Calculated properties

At the DFT-PBE level, Ge substituting for Al (site 2 of 2) in ZnAl2Se4 in I-4 (10% Ge) shows a theoretical largest spacing between adjacent energy levels near the Fermi level of 1.095 eV and a theoretical occupied-unoccupied gap of 0.000 eV. As measured, undoped ZnAl2Se4 (I-4) has a band gap of 3.52 eV (13 K, optical energy gap).

At the LDA (VWN) level, Bi substituting for Te (next to 3 Mo) in TaMoSe2Te2 in P3m1 (under +1.2% of biaxial strain in the (0001) plane, 25% Bi) (remark: doubtful) shows a density of electronic states g(E) within roughly 0.4 eV on either side of the Fermi level of 0.607 states/eV per atom.

At the DFT (r2SCAN) level, TiNb7N8 in Pmm2, no. 25 shows a density of electronic states g(E) within roughly 0.4 eV on either side of the Fermi level of 0.264 states/eV per atom.

According to rev-vdW-DF2, a free-standing 2D crystal of 1T-platinum diselenide in P-3m1, no. 164 (2 layers) has an electron affinity χ of 4.83 eV.